- monoclinic Bi2CuFeO6 (No. 14): r2SCAN+U magnetic moment per atom 0.30 μB/atom
- R-phase TiNi (No. 147): DFT (r2SCAN) (remark: the magnetic order is undecided) magnetic moment per atom 0.00 μB/atom
- Ag2InAlO4 (P2/m): DFT (r2SCAN) magnetic moment per atom 0.00 μB/atom
- monoclinic Ag8In7NbTe8Se8 (No. 5): r2SCAN+rVV10 magnetic moment per atom 0.00 μB/atom
- tetragonal YPtIn5 (No. 123): DFT (r2SCAN) magnetic moment per atom 0.00 μB/atom
- orthorhombic Hf3BN2 (No. 71): DFT (r2SCAN) magnetic moment per atom 0.00 μB/atom
- M-NdTaO4: r2SCAN+rVV10 (remark: 4f moments left out) magnetic moment per atom 0.00 μB/atom
- tetragonal BaAl2Ge2 (No. 139): DFT (r2SCAN) magnetic moment per atom 0.00 μB/atom
- hexagonal UIrAl (No. 189): r2SCAN+rVV10 magnetic moment per atom 0.00 μB/atom [measured: saturation moment per atom 0.32 μB (magnetization)]
- orthorhombic LaNi (No. 63): DFT (r2SCAN) magnetic moment per atom 0.00 μB/atom
- orthorhombic HgGa4Sb4Te (No. 44): r2SCAN+rVV10 magnetic moment per atom 0.00 μB/atom
- triclinic Sr3Ru2O9 (No. 2): DFT (r2SCAN) (remark: the magnetic order is undecided) magnetic moment per atom 0.00 μB/atom
- monoclinic Y5GaSe5 (No. 12): DFT (r2SCAN) magnetic moment per atom 0.00 μB/atom
- triclinic Cd15Be8NbO24 (No. 1): DFT (r2SCAN) magnetic moment per atom 0.00 μB/atom
- LaPd3Pt2 (Cmmm): DFT (LDA) magnetic moment per atom 0.00 μB/atom
- monoclinic ordered In2Te1.9375Se0.0625S (No. 8): HSEsol magnetic moment per atom 0.00 μB/atom
- PdSi29N40 (P1): DFT (r2SCAN) (remark: the magnetic order is undecided) magnetic moment per atom 0.03 μB/atom
- Cu2Ga2Te3S (C2): r2SCAN+rVV10 magnetic moment per atom 0.00 μB/atom
- Hf6RuSb2 (P-62m): DFT (r2SCAN) magnetic moment per atom 0.00 μB/atom
- rhombohedral ZnInPSe (No. 160): r2SCAN+rVV10 magnetic moment per atom 0.00 μB/atom
- monoclinic Co2Te3O8 (No. 15): DFT-PBEsol magnetic moment per atom 0.00 μB/atom
- hexagonal NaHf3N4 (No. 194): DFT (r2SCAN) magnetic moment per atom 0.00 μB/atom
- monoclinic Cs2Bi4Se7 (No. 11): r2SCAN+rVV10 magnetic moment per atom 0.00 μB/atom
- hexagonal MgPdCd (No. 194): DFT (r2SCAN) magnetic moment per atom 0.00 μB/atom